Computed values

At the GLLB-SC level, Cs₂SnICl₅ (space group #107) shows a calculated band-gap energy of 3.27 eV.
According to DFT (PBEsol), Y2SiGeO7 (space group Cm) (-3% uniaxial strain along [010]) has a calculated band-gap energy of 4.47 eV.
At the HSE06 hybrid DFT level, SnSi₂Ge₃ (space group #119) (biaxial ε∥ = +2%, (001) plane) shows a calculated band-gap energy of 0.60 eV.
According to vdW-DF2, B1 barium selenide (at 1.5 GPa) has a calculated band-gap energy of 2.44 eV. When BaSe (Fm-3m) at ambient pressure is measured, the band gap is 3.58 eV.
At the DFT-LDA level, Mn₃PtN (space group #115) (biaxial ε∥ = -1.2%, (001) plane) shows a calculated band-gap energy of 0.00 eV.
At the WC+SOC level, trigonal selenium (space group #152) shows a calculated band-gap energy of 0.88 eV. When it is measured, the band gap is 1.74 eV (hexagonal, 300 K).
According to DFT (PBE), Ta₂CN (space group #51) has a calculated band-gap energy of 0.00 eV.
According to HSE03, Na₂LiSbO₄ (space group #187) has a calculated band-gap energy of 0.00 eV.